DFT results

According to r2SCAN, SnGe$_5$O$_{12}$ (P$\bar{3}$1m) has an energy of formation of -1.75 eV/atom.
At the r2SCAN level, Li3Zn5Al3 (P3m1) shows a shear modulus of 13 GPa and a Young's modulus of 35 GPa.
According to r2SCAN+rVV10, CdCu (Pm$\bar{3}$m) has an energy of formation of 0.05 eV/atom.
At the PBEsol level, rock-salt NbC (Fm$\bar{3}$m) shows a logarithmic mean energy of the phonons that couple of 28.8 meV, a London penetration depth without defects of 35 nm, a coherence length without defects of 54 nm, a spread of the superconducting gap over the Fermi surface of 28 % and a product of λ and the phonons' mean square energy of 1312 meV².
According to r2SCAN, CoLi$_4$H$_4$ (I4/m) has a largest atomic moment of 1.06 μB, a magnetisation of 0.16 T, a size of the spin polarisation at Fermi level of 100 % and a lead of parallel spins over the best other order of 43 meV per magnetic atom.
At the r2SCAN+rVV10 level, AlGaAgNaO$_4$ (P2/m) shows a net moment of 0.00 μB/atom.
According to r2SCAN, V$_3$Pb$_2$O$_9$ (P$\bar{3}$m1) has a net moment of 0.00 μB/atom.
According to r2SCAN, Au5Si3 (Pnc2) has a density of 12.09 g/cm³, an energy above competing phases of 36 meV/atom, a cohesive energy of 3.85 eV/atom and a states at Fermi level of 0.28 per eV per atom.
At the harmonic phonons (r2SCAN+U, with PBEsol+U's Born charges) level, MnAc$_2$O$_4$ (P4$_2$/ncm) (element: O) shows a lowest optical phonon at Γ (negative if imaginary) by r2SCAN+U of 56 cm⁻¹, a highest phonon at Γ without the LO shift by r2SCAN+U of 634 cm⁻¹, a lowest phonon among the waves that double the cell (negative if imaginary) by r2SCAN+U of 21 cm⁻¹, a most imaginary phonon (negative, or 0 if there is none) by r2SCAN+U of 0 cm⁻¹, a top of the phonon spectrum by r2SCAN+U of 634 cm⁻¹ and a mean phonon frequency by r2SCAN+U of 237 cm⁻¹.
At the r2SCAN level, ReWTaHf$_3$B$_4$ (Pm) shows a density of 14.62 g/cm³, an energy above competing phases of 30 meV/atom, a cohesive energy of 7.48 eV/atom and a states at Fermi level of 0.24 per eV per atom.
According to harmonic phonons (r2SCAN+U, with PBEsol+U's Born charges), 2H-MnBaO$_3$ (P6$_3$/mmc) has a lowest optical phonon at Γ (negative if imaginary) by r2SCAN+U of 20 cm⁻¹, a highest phonon at Γ without the LO shift by r2SCAN+U of 668 cm⁻¹, a lowest phonon among the waves that double the cell (negative if imaginary) by r2SCAN+U of -28 cm⁻¹, a most imaginary phonon (negative, or 0 if there is none) by r2SCAN+U of -28 cm⁻¹ and a top of the phonon spectrum by r2SCAN+U of 686 cm⁻¹. Measurements on it find a highest zone-centre phonon of 663 cm⁻¹ (powder, 300 K, IR reflectivity).
According to r2SCAN, Al$_3$Cs$_3$OSe$_4$S (P$\bar{1}$) has a bulk modulus of 14 GPa.